Simulation summary

Si3GeC4 (Cm)
functional: DFT-PBEsol
volume: 11 Å³ per atom

LaAlPbGe (P3m1, trigonal)
functional: SevenNet-0 (machine-learned potential)
formation enthalpy: -0.3 eV atom⁻¹

Ca6ZrSe8 (Fm-3m, cubic), neutral calcium self-interstitial, 30 atoms/cell
functional: CAM-B3LYP
remark: doubtful: the moment doesn't fit the electron count, so bands are partly filled on this k-mesh
calculated largest eigenvalue gap in the neighborhood of the Fermi level: 2.952 eV
calculated electronic gap between occupied and empty levels: 0.000 eV
net spin magnetization integrated over the cell: 1.5 μ_B
maximum site-projected spin moment: 0.878 μ_B

TaSi2C3 (I-4m2), (100) surface, 6.3 Å film
functional: DFT (r2SCAN)
calculated direct band gap: 0.220 eV

Zr2Ta3Ge4 (P21/c), (010) surface, 6.9 Å film
functional: DFT-PBEsol
γ_surf: 2.4 J/m2

Y2CoAl4Ge2 (I4/mmm, tetragonal), (001)-oriented surface, thickness t = 9.7 Å
functional: SevenNet-0 (machine-learned potential)
γ_surf: 0.7 J/m2

Sn3PbHgSe5 (Cm)
functional: MACE-MPA-0 (machine-learned potential)
remark: doubtful: the cell and its end members may not have kept one structure
mixing enthalpy with respect to C2/m Sn4HgSe5 and C2/m Pb4HgSe5: 1.616 meV per atom

NbTi3O8 (Pmm2, orthorhombic)
functional: rev-vdW-DF2
N(E) within ~0.4 eV of EF: 0.492 states/eV per atom

LiNaPb2Br6 (R3, rhombohedral)
functional: PET-OMat-S+D3(BJ) (machine-learned potential)
elastic stiffness constant C44: 9.24 GPa
maximum zone-centre phonon frequency ω_max of the modelled cell: 211.2 cm⁻¹
Poisson's ratio (Voigt–Reuss–Hill average): 0.347
vL (polycrystal): 2.457 km/s
transverse elastic wave velocity in the polycrystal: 1.188 km/s
Debye temperature derived from elastic moduli: 127.1 K

SmCoGe (Pnma)
functional: DFT (r2SCAN)
remark: doubtful
total magnetic moment per atom: 1.6 μB/atom

Mn4ZnGaC2 (P-6m2, hexagonal), (11-20)-oriented surface, thickness t = 7.1 Å
functional: PET-OMat-S (machine-learned potential)
γ_surf: 2.0 J/m2

MgTi2Ir2 (P4/mbm), (101) surface, 10.9 Å film
functional: DFT-PBEsol
N(E) within ~0.2 eV of EF: 0.759 states/eV per atom

M-YTaO4 (C2/c), La substituting for Ta, 1 in 8
functional: DD-PBE0
calculated largest eigenvalue gap in the neighborhood of the Fermi level: 3.404 eV
calculated electronic gap between occupied and empty levels: 2.537 eV
net spin magnetization integrated over the cell: 2 μ_B
maximum site-projected spin moment: 0.544 μ_B
lab value: undoped YTaO4 (C2/c): band gap = 5.0 eV (transmittance)

Rb2HOCl (P21/m, monoclinic)
functional: DFT (r2SCAN)
formation enthalpy: -1.7 eV atom⁻¹

Rb2P2MnS6 (P21/c, monoclinic)
functional: DFT-PBEsol
maximum site-projected spin moment: 4.313 μ_B

MnAgAl2 (P4/mmm, tetragonal), (110)-oriented surface, thickness t = 5.9 Å
functional: PET-OMat-S (machine-learned potential)
γ_surf: 1.3 J/m2

Nb2Fe (I4/mmm, tetragonal)
functional: DFT (r2SCAN)
N(E) within ~0.4 eV of EF: 0.752 states/eV per atom
spin polarization near EF: 23.84 %
maximum site-projected spin moment: 2.086 μ_B

Fe13Co3 (P4/mmm, tetragonal), neutral iron vacancy defect (site 4 of 4), 32 atoms/cell
functional: DFT-PBEsol
average outward breathing displacement of the defect's nearest neighbours: -0.051 Å
max. displacement of host atoms: 0.076 Å

InGaAsSb (Cm, monoclinic), (010)-oriented surface, thickness t = 4.3 Å
functional: DFT (r2SCAN)
average nearest-neighbor distance: 2.516 Å
film thickness measured between the outermost atomic centers: 3.301 Å
minimum interatomic distance: 2.397 Å

VHfTaC3 (P3m1, trigonal), neutral hafnium vacancy defect (site 1 of 2), 48 atoms/cell
functional: WC+SOC
N(E) within ~0.4 eV of EF: 0.306 states/eV per atom

Pt5Au4 (I4/mmm, tetragonal), neutral gold vacancy defect, Pt-rich limit, 27-atom supercell
functional: DFT-PBEsol
defect formation enthalpy ΔHf: 1.2 eV

La2ZrRh4Sb3 (P-4m2, tetragonal), antimony-site bismuth (5-fold site), 1 out of 9
functional: DFT-PBEsol
remark: doubtful: it relaxed to a cell whose proportions differ from the given one's by over 8%
N(E) within ~0.4 eV of EF: 0.725 states/eV per atom

Hf2MnPd9 (P4/mmm, tetragonal), hafnium-site scandium, 1 out of 4
functional: DFT-PBEsol
substitution energy E_sub: 0.2 eV

Cd2ZnS3 (P63mc, hexagonal), (10-10)-oriented surface, thickness t = 10.4 Å
functional: DFT-PBEsol
ionisation energy: 5.8 eV

Cu2Ge3O8 (C2/m, monoclinic)
functional: DFT (r2SCAN)
remark: not the ground state
total magnetic moment per atom: 0.2 μB/atom

CrNi3 (P63/mmc, hexagonal), neutral antisite nickel on the chromium sublattice, 24 atoms/cell
functional: DFT-PBEsol
N(E) within ~0.4 eV of EF: 1.405 states/eV per atom
spin polarization near EF: 5.15 %
net spin magnetization integrated over the cell: 3.562 μ_B
maximum site-projected spin moment: 1.505 μ_B

Hf5MoRu4 (P4/mmm, tetragonal), (101)-oriented surface, thickness t = 12.6 Å
functional: DFT-PBEsol
N(E) within ~0.2 eV of EF: 0.599 states/eV per atom

Mg5Sb (Cmmm, orthorhombic), (100)-oriented surface, thickness t = 4.4 Å
functional: DFT (LDA)
calculated VBM–CBM gap: 0.0 eV

CoAuSn6 (R-3, rhombohedral), cobalt-site nickel, 1 out of 4
functional: r2SCAN+rVV10
N(E) within ~0.4 eV of EF: 0.429 states/eV per atom

Pd15AuIn4 (P4/mmm)
functional: SG4
N(E) within ~0.4 eV of EF: 0.846 states/eV per atom

Ra2LuMoO6 (Fm-3m)
functional: DFT-PBEsol
Poisson's ratio (Voigt–Reuss–Hill average): 0.257
vL (polycrystal): 5.406 km/s
transverse elastic wave velocity in the polycrystal: 3.092 km/s
Debye temperature derived from elastic moduli: 419.0 K

SnGeS3 (P21/c, monoclinic), two-dimensional (2D) nanosheet, 1-layer-thick film
functional: DFT (r2SCAN)
ionisation energy: 5.8 eV